Benchmark for Lu2SiO5 (P21/c)

Volume
- measured: 12.04 Å³/atom (diffraction)
- calculated, r2SCAN+rVV10: 11.96 Å³/atom
- calculated, DFT-PBE: 12.39 Å³/atom
- calculated, PET-OMat-S (machine-learned potential): 12.35 Å³/atom
- calculated, DFT-r2SCAN: 12.14 Å³/atom